Calculated properties

## Na3TeF (space group Pm-3m), -0.8% biaxial strain in the (001) plane
MACE-MPA-0 (machine-learned potential) results
average volume per atom: 21 Å³ per atom

## tetragonal Ga₂AlN₃ (space group #119), +0.8% uniaxial strain along [110]
DFT-r2SCAN results
remark: without LO-TO splitting
highest-frequency Γ mode without LO–TO splitting: 751 cm^-1

## HgTe (space group F-43m), +2% uniaxial strain along [111]
rSCAN results
average volume per atom: 36 Å³ per atom
expt.: unstrained HgTe (F-43m): volume 34.01 Å³/atom (diffraction)

## cubic aluminium orthovanadate (AlVO₄) (space group #216), at 4.5 GPa
LDA+U results
average volume per atom: 20 Å³ per atom

## cubic BaSrAuP (space group #216)
DFT-r2SCAN results
hole effective mass m_h* harmonically averaged over directions: 0.261 mₑ

## tetragonal MgCdS₂ (space group #122)
DFT-r2SCAN results
average volume per atom: 24 Å³ per atom

## monoclinic BiSbS₂Te (space group #10)
M05-2X results
calculated energy gap: 3.1 eV

## Zr3NbC4 (space group Cmmm)
r2SCAN+SOC results
density of states within about 0.2 eV of the Fermi energy: 0.215 states/eV per atom

## hexagonal LuCuGe (space group #194), on the lattice of LuCuSi
BEEF-vdW results
density of states within about 0.2 eV of the Fermi energy: 0.294 states/eV per atom

## tetragonal Ga₂AlPAs₂ (space group #119), at 2 GPa
DFT-PBEsol results
remark: without LO-TO splitting
highest-frequency Γ mode without LO–TO splitting: 397 cm^-1

## rhombohedral AgYSSe (space group #160), on the lattice of NaYSSe
PBEsol+D3(BJ)+SOC results
min. optical phonon freq. at Γ (imag. as negative): 19.52 cm^-1

## YTaGe (space group P4/nmm)
DFT-PBEsol results
density of states within about 0.2 eV of the Fermi energy: 0.989 states/eV per atom
direction-averaged Drude plasma frequency: 3.161 eV
ω_p (basal plane): 3.312 eV
ω_p ∥ c: 2.835 eV
product of resistivity and electron mean free path, averaged over directions: 13.15 10⁻¹⁶ Ω m²
ρλ perpendicular to the c-axis: 11.88 10⁻¹⁶ Ω m²

## tetragonal Li₂BaP₂ (space group #139)
PET-OMAD-S (machine-learned potential) results
bulk modulus B_0: 43 GPa

## cubic K₂NaIrH₆ (space group #225), -1.6% biaxial strain in the (110) plane
DFT-PBEsol results
low-frequency dielectric constant: 8

## tetragonal Zr₄PdAu (space group #123)
BEEF-vdW results
formation enthalpy: -0.4 eV atom⁻¹

## HfZrCdAg (space group P4mm)
r2SCAN+SOC results
calculated energy gap: 0.0 eV

## tetragonal SnSi₃ (space group #115)
DFT-PBEsol results
remark: doubtful
κ_L,c(300 K): 39.55 W/(m·K)

## rhombohedral BaLa₂Pt (space group #160)
MACE-MPA-0 (machine-learned potential) results
min. optical phonon freq. at Γ (imag. as negative): 26.72 cm^-1

## HgPb2I2Cl2 (space group Cm)
HISS results
hole effective mass m_h* harmonically averaged over directions: 0.658 mₑ
highest Gamma-point phonon wavenumber of the calculated cell: 187.9 cm^-1

## trigonal SnSi₅ (space group #156), +1.5% biaxial strain in the (0001) plane
DFT-PBEsol results
strain energy per atom: 5.255 meV per atom
avg. in-plane stress (+ = tension): 2.568 GPa

## BeMgCd2Te2Se2 (space group Cmm2)
r2SCAN-L results
remark: doubtful
hole effective mass m_h* harmonically averaged over directions: 0.372 mₑ

## BaTiN2 (space group P4/nmm)
GAM results
single-crystal elastic constant C13: 52.42 GPa
single-crystal elastic constant C33: 111.4 GPa
single-crystal elastic constant C44: 36.95 GPa
Poisson's ratio ν_H in the Hill approximation: 0.284
aggregate compressional wave velocity V_P: 5.386 km s⁻¹
aggregate shear-wave velocity V_S: 2.956 km s⁻¹

## delta-Al₃Ni₂, +1.5% shear strain between [0001] and [11-20]
DFT-PBEsol results
remark: without LO-TO splitting
highest-frequency Γ mode without LO–TO splitting: 385 cm^-1

## PdCu4In (space group Cmmm)
HSEsol results
density of states within about 0.4 eV of the Fermi energy: 0.263 states/eV per atom